Simulation summary

* cubic Cs (caesium) (space group Im-3m): LDA mean atomic volume 96 Å³ per atom; vs measured: volume 111.66 Å³/atom (78 K, diffraction)